Benchmark for C4H8O2S2 (P21/c)

Volume: measured: 9.87 Å³/atom (110 K, diffraction) | calculated: r2SCAN+rVV10 9.61 Å³/atom